First-principles data

Within hybrid DFT (HSE06), GaBP2 (No. 115) (+1.6% uniaxial strain along [100]) is found to have a calculated direct band gap of 1.345 eV.
Within DFT-PBEsol, MnP-type nickel monosilicide (-1% biaxial strain in the (100) plane) is found to have a density of electronic states g(E) within roughly 0.2 eV on either side of the Fermi level of 0.239 states/eV per atom, an elastic strain energy of 2.257 meV per atom and an average in-plane stress (tensile positive) of -3.239 GPa.
In5GaP6 (P-4m2) was studied in hybrid DFT (HSE06), where its calculated band gap E_g equals 1.5 eV.
In2Ga4AlSb7 (No. 44) was studied in DFT (r2SCAN), where its D_calc equals 5.366 g/cm3, its average nearest-neighbor distance equals 2.701 Å, its a-axis lattice constant equals 4.425 Å, its b equals 4.427 Å, its c-axis lattice parameter equals 43.85 Å and its ⟨d⟩ from the Sb site to its 4 NNs equals 2.712 Å.
Within DFT (LDA), Sr2ZnO3 (No. 71) (remark: doubtful: it includes the strain energy of another functional's geometry) is found to have an enthalpy of formation of -2.7 eV/atom.
Within DFT-PBEsol, TiCr5 (No. 12) (-2.4% biaxial strain in the (010) plane) (remark: without LO-TO splitting) is found to have a highest phonon wavenumber at q = 0 (without LO–TO splitting) of 380 cm-1.
In experiments on AuVS2 (P63/mmc), the volume is 16.49 Å³/atom (diffraction). AuVS2 (No. 166) was studied in SevenNet-l3i5 (machine-learned potential), where its volume per atom equals 18 Å³/atom.
KNaPH (No. 156) was studied in vdW-DF2, where its volume per atom equals 24 Å³/atom.